First-principles data

cementite (Fe3C) (Pnma) was studied in DFT (r2SCAN), where its average volume per atom equals 9.6 Å³/atom. When it is measured, the volume is 9.68 Å³/atom (160 K, diffraction).
Within r2SCAN+rVV10, Fm-3m LaP(100) on F-43m InAs(100) is found to have a minimum interfacial distance of 2.28 Å and an interface dipole barrier of -2.13 eV.
Within r2SCAN+rVV10, Pm-3m ZrIr3(110) on Pm-3m CsPbF3(110) is found to have a minimum interfacial distance of 2.00 Å and an interface dipole barrier of -0.246 eV.
Within r2SCAN+rVV10 with HSE06 band edges, the rhombohedral Sr<sub>3</sub>P<sub>2</sub>O<sub>8</sub> (01-15)/tetragonal Ba<sub>2</sub>ZnN<sub>2</sub> (110) heterojunction is found to have a band offset VBM(Sr<sub>3</sub>P<sub>2</sub>O<sub>8</sub>) − VBM(Ba<sub>2</sub>ZnN<sub>2</sub>) of -3.36 eV and a band offset CBM(Sr<sub>3</sub>P<sub>2</sub>O<sub>8</sub>) − CBM(Ba<sub>2</sub>ZnN<sub>2</sub>) of 2.99 eV.